Calculations on a sheet of BiSbSeTe2 [R3m] (1 layer) with PBEsol+D3(BJ) yield a calculated band gap Eg of 0.8 eV.
With LDA, we obtain for the (11-20) face of trigonal Ge5Si [P3m1] (4.0 Å film, hydrogen-capped) a calculated band gap Eg of 1.9 eV.
Calculations on the (11-20) face of rhombohedral ordered AlAs0.5Sb0.5 [R3m] (4.2 Å film) with PBE0@PBE yield a calculated band gap Eg of 3.0 eV.
Calculations on the (110) surface of AlN [F-43m] (10.8 Å film) with HSE06@PBE yield a calculated band gap Eg of 3.9 eV. As measured, bulk AlN (zincblende, F-43m) has a band gap of 5.34 eV.
Calculations on the (11-20) face of trigonal InBPSb [P3m1] (3.9 Å film) with HSE06@PBE yield a calculated band gap Eg of 1.5 eV.
Calculations on the (100) face of orthorhombic ordered Ta0.5Nb0.5N [Amm2] (13.3 Å film) with HSE06 yield a calculated band gap Eg of 0.0 eV.
With HSE06@PBE, we obtain for trigonal In3Al2BN6 [P31m] a calculated band gap Eg of 1.8 eV.
With HSE06@PBE, we obtain for the (110) face of stishovite (SiO2) [P4_2/mnm] (5.9 Å film) a calculated band gap Eg of 6.2 eV. Measurements on bulk SiO2 (P42/mnm) find an optical gap of 8.75 eV (single crystal, 290 K, optical absorption threshold).
With HSE06@PBE, we obtain for the (110) face of tetragonal ordered Sn0.5Si0.5O2 [I4_1/amd] (4.6 Å film) a calculated band gap Eg of 3.2 eV.
With HSEsol, we obtain for an isolated sheet of trigonal BiTeI [P3m1] (3 layers) a calculated band gap Eg of 1.2 eV. As measured, bulk BiTeI (P3m1) has a band gap of 0.38 eV.
Calculations on monoclinic AlInGa2As4 [Pm] with PBE0 yield a calculated band gap Eg of 1.8 eV.
Calculations on an isolated sheet of ordered WSe1.5Te0.5 with HSE06@PBE yield a calculated band gap Eg of 1.9 eV.
With HSE06@PBE, we obtain for Li2TaNbO6 [R3] a calculated band gap Eg of 5.5 eV.
Calculations on the (11-20) surface of PbCdSeTe [R3m] (8.7 Å film) with LAK yield a calculated band gap Eg of 2.1 eV.
Calculations on monoclinic Ge2Sn3SiN8 [C2] with LDA yield a calculated band gap Eg of 1.3 eV.
With GW (G0W0@PBE), we obtain for tetragonal Ti2Co2SbAs [P-4m2] a calculated band gap Eg of 1.4 eV.